Computed values

r2SCAN meta-GGA predicts that Os6WNb in P-3m1, No. 164 has a lattice constant a of 5.541 Å, a lattice constant c of 8.850 Å, a density of 20.01 g/cm³, a mean distance to the nearest neighbour of 2.685 Å and a mean distance from Nb to its 12 nearest neighbours of 2.767 Å.
PBEsol+SOC gives a (100)-oriented InNi2Pu2 surface in P4/mbm, No. 127 (3.5 Å film) (remark: not the ground state) a net magnetic moment of 2.06 μB per atom.
DFT (PBEsol) predicts that the (11-20) surface of VS in P-6m2 (10.9 Å film) has a work function of 3.97 eV.
PBEsol+D3 predicts that ordered ZnSn0.5Ge0.5As2 in I-4, No. 82 has a volume of 23.1 Å³ per atom.
r2SCAN meta-GGA predicts that Hf2AgLiSc2Se8 in Imm2, No. 44 has a hole mass (harmonic mean over directions) of 0.391 m_e and an energy of mixing from ScLiHfSe4 and ScAgHfSe4 in the Imma structure of 0.853 meV/atom.
r2SCAN meta-GGA predicts that a neutral Fe-site vacancy (V_Fe) in Al9Fe2Ba in P6/mmm, No. 191 (24-atom cell) has a mean outward shift of the defect site's first shell of neighbours of 0.007 Å and a largest shift of a host atom of 0.089 Å.
MN15-L gives a neutral Zn vacancy (next to 6 Al and 3 Mg) in MgZnAl in P31m (27-atom cell) a density of states within about 0.4 eV of the Fermi level of 0.359 states/eV per atom.
DFT (PBEsol) predicts that Ti2SbS in R3m, No. 160 has a density of states within about 0.4 eV of the Fermi level of 0.672 states/eV per atom.
PBEsol+DMFT predicts that Ni2LiP2 in I4/mmm, No. 139 has a largest lasting moment of a d shell in the paramagnet of 0.070 μB and a largest instantaneous moment of a d shell of 0.990 μB.
HSE06 hybrid DFT predicts that La substituting for Sr (6-fold site) in Sr3Ga2As4 in C2/c (1 in 12) has a calculated widest gap near the Fermi level of 1.208 eV and a calculated gap between filled and empty levels of 0.000 eV.
HSE06 hybrid DFT gives a neutral O-site vacancy (V_O) (site 3 of 3) in Mg3CaO4 in Pmmm, No. 47 (32-atom cell, from the pure elements) a formation energy of 6.79 eV.
In experiments on Co (cubic close-packed (fcc), nanocrystalline, Fm-3m), the ordered moment is 1.8 μB (film, 21.6 nm, for Co, 300 K, SQUID magnetometry). HSE06 hybrid DFT predicts that Co in Fm-3m, No. 225 has a density of states within about 0.4 eV of the Fermi level of 0.451 states/eV per atom, a spin polarisation near the Fermi level of -50.19 % and a largest spin moment on one atom of 1.916 μB.
HSE06 hybrid DFT gives a (001) film of Ru6WTi5 (about 13 Å thick ({110} on the underlying cubic axes)) a calculated band gap of 0.00 eV.
MS2 predicts that In substituting for Si in VCrIrSi in F-43m (25% In) has a density of states within about 0.4 eV of the Fermi level of 0.497 states/eV per atom.
HSE06 hybrid DFT gives a (11-20)-oriented BiSnPt2 surface in P-6m2, No. 187 (4.2 Å film) (remark: doubtful) a work function of 4.16 eV.
r²SCAN+rVV10 predicts that SnMn2ZnO6 in R3, No. 146 has a largest spin moment on one atom of 4.043 μB.
As measured, BiCuBa (P63/mmc) has a = 4.726, c = 9.438 Å (diffraction). r2SCAN meta-GGA predicts that BiCuBa in P6_3/mmc, No. 194 has a lattice constant a of 4.721 Å and a lattice constant c of 9.605 Å.
optB88-vdW gives a neutral Rb-site vacancy (V_Rb) in NbRbAsO5Cl in P4/nmm, No. 129 (36-atom cell) a net spin moment of the cell of 1 μB and a largest spin moment on one atom of 0.155 μB.
PET-OMAD-S (machine-learned potential) predicts that a neutral Nb-site vacancy (V_Nb) (6-fold site) in CoNb in P6_3/mmc, No. 194 (36-atom cell, Nb-rich) has a formation energy of 2.21 eV.
HSE06 hybrid DFT gives Pt substituting for Pd (Pt_Pd) in Sn3Ag5Au3Pd in P3m1, No. 156 (1 in 4) a substitution energy of 0.24 eV.
r2SCAN meta-GGA predicts that Bi substituting for Te (Bi_Te) (site 5 of 7) in HgCd5MgTe7 in P1, No. 1 (1 in 14) has a lattice constant a of 4.587 Å, a lattice constant b of 10.44 Å, a lattice constant c of 11.40 Å, a mean distance from the doped site to its 4 nearest neighbours of 2.856 Å and a change in volume per atom of 0.373 %.
HSE06 hybrid DFT gives a neutral W-site vacancy (v_W) in W2V11 in R-3m, No. 166 (52-atom cell) a density of states within about 0.4 eV of the Fermi level of 0.675 states/eV per atom.
HSE06+D3(BJ) gives a neutral In-site vacancy (V_In) in InHS in P-1, No. 2 (24-atom cell, from the pure elements) (remark: doubtful: it includes the strain energy of another functional's geometry) a formation energy of 3.31 eV.
BEEF-vdW gives Sn2HfS6 in P-3m1, No. 164 a calculated widest gap near the Fermi level of 1.321 eV and a calculated gap between filled and empty levels of 1.321 eV.